Calculated properties

Ba4Mg5Y in P4/mmm by PET-OMat-S (machine-learned potential) -> elastic constant C44 18.37 GPa, Poisson's ratio ν_H in the Hill approximation 0.223
Ta5Mo4Co in P4/mmm, #123 by EAM (force field) -> elastic constant C44 91.73 GPa, Poisson's ratio ν_H in the Hill approximation 0.330, longitudinal wave velocity of the polycrystalline aggregate 4.749 km/s, polycrystalline transverse sound velocity 2.391 km/s, θ_D^el 314.7 K
Y5Sc3P8 in R-3m, #166 by PET-OMAD-S (machine-learned potential) -> elastic constant C44 77.40 GPa, ω_max(Γ) of the simulation cell 339.6 1/cm, Poisson's ratio ν_H in the Hill approximation 0.229, longitudinal wave velocity of the polycrystalline aggregate 6.254 km/s, polycrystalline transverse sound velocity 3.708 km/s, θ_D^el 446.3 K
ZrPtZn in P-62m, #189 by PET-OMAD-S (machine-learned potential) -> elastic constant C44 71.49 GPa, ω_max(Γ) of the simulation cell 217.8 1/cm, Poisson's ratio ν_H in the Hill approximation 0.334, longitudinal wave velocity of the polycrystalline aggregate 4.448 km/s, polycrystalline transverse sound velocity 2.220 km/s, θ_D^el 288.6 K
ZrTaAg in P4/nmm by PET-OMat-S (machine-learned potential) -> elastic constant C44 59.98 GPa, Poisson's ratio ν_H in the Hill approximation 0.320, longitudinal wave velocity of the polycrystalline aggregate 4.148 km/s, polycrystalline transverse sound velocity 2.133 km/s, θ_D^el 264.3 K
SrRu2O6 in P6_3/mcm, #193 by MACE-MPA-0 (machine-learned potential) -> elastic constant C44 19.44 GPa, Poisson's ratio ν_H in the Hill approximation 0.346, longitudinal wave velocity of the polycrystalline aggregate 4.877 km/s, polycrystalline transverse sound velocity 2.365 km/s, θ_D^el 322.9 K
Ti3Au5 in P4/mmm, #123 by MACE-MPA-0 (machine-learned potential) -> elastic constant C44 69.04 GPa, Poisson's ratio ν_H in the Hill approximation 0.383
TaNbIn in I4mm by PET-OMAD-S (machine-learned potential) -> elastic constant C44 79.43 GPa, Poisson's ratio ν_H in the Hill approximation 0.340, longitudinal wave velocity of the polycrystalline aggregate 4.277 km/s, polycrystalline transverse sound velocity 2.107 km/s, θ_D^el 264.8 K
FeCo3Ni4 in R3m, #160 by MEAM (force field) -> elastic constant C44 75.48 GPa, Poisson's ratio ν_H in the Hill approximation 0.318, longitudinal wave velocity of the polycrystalline aggregate 6.091 km/s, polycrystalline transverse sound velocity 3.144 km/s, θ_D^el 469.8 K
LaRh2Si2N in I4/mmm, #139 by PET-OMat-S (machine-learned potential) -> elastic constant C44 70.48 GPa, Poisson's ratio ν_H in the Hill approximation 0.304, longitudinal wave velocity of the polycrystalline aggregate 5.959 km/s, polycrystalline transverse sound velocity 3.162 km/s, θ_D^el 416.7 K
VRh8 in I4/mmm by PET-OMAD-S (machine-learned potential) -> elastic constant C44 201.7 GPa, Poisson's ratio ν_H in the Hill approximation 0.248, longitudinal wave velocity of the polycrystalline aggregate 6.390 km/s, polycrystalline transverse sound velocity 3.700 km/s, θ_D^el 515.4 K
Zr2Pt2GeSi in R3m, #160 by HSE -> elastic constant C44 66.88 GPa, Poisson's ratio ν_H in the Hill approximation 0.307, longitudinal wave velocity of the polycrystalline aggregate 5.195 km/s, polycrystalline transverse sound velocity 2.739 km/s, θ_D^el 341.1 K
TaPt2 in I4/mmm, #139 by PET-MAD-S 1.6 (machine-learned potential) -> elastic constant C44 92.64 GPa, Poisson's ratio ν_H in the Hill approximation 0.387
γ-H4NBr in P4/nmm, #129 by DFT-LDA -> elastic constant C44 14.45 GPa, Poisson's ratio ν_H in the Hill approximation 0.238
NaZr2AsTe2 in R-3m, #166 by PET-OMat-S (machine-learned potential) -> elastic constant C44 28.55 GPa, Poisson's ratio ν_H in the Hill approximation 0.269, longitudinal wave velocity of the polycrystalline aggregate 4.026 km/s, polycrystalline transverse sound velocity 2.264 km/s, θ_D^el 254.6 K
wurtzite HgSe in P6_3mc, #186 by PET-OMAD-S+D3(BJ) (machine-learned potential) -> elastic constant C44 9.62 GPa, Poisson's ratio ν_H in the Hill approximation 0.410, longitudinal wave velocity of the polycrystalline aggregate 2.882 km/s, polycrystalline transverse sound velocity 1.123 km/s, θ_D^el 125.0 K [expt.: HgSe (F-43m): Poisson's ratio 0.361 (isotropic average of measured elastic constants), Debye temperature 151 K (from elastic constants, 10 MHz pulse-echo elastic constants)]